Simulation summary

Experimentally, VPt3 (I4/mmm) has a volume of 14.36 Å³/atom (diffraction). TiAl3-type VPt$_{3}$ was studied in HSE06, where its volume equals 14.9 A^3/atom.
Within r2SCAN, Y6As2SbBi3 (space group C2/m) (at 3 GPa) is found to have a volume of 27.7 A^3/atom.
Experimentally, unstrained Pt3Ag (Pm-3m) has a volume of 14.83 Å³/atom (diffraction). Within PET-OMAD-S (machine-learned potential), L12 Pt3Ag (space group Pm-3m) (+0.5% uniaxial strain along [110]) is found to have a volume of 15.3 A^3/atom.
Experimentally, C26H17F2NO4 (P-1) at ambient pressure has a volume of 10.11 Å³/atom (173 K, diffraction). triclinic C$_{26}$H$_{17}$F$_{2}$NO$_{4}$ (space group P-1, no. 2) (at 6 GPa) was studied in SevenNet-0+D3(BJ) (machine-learned potential), where its volume equals 7.7 A^3/atom.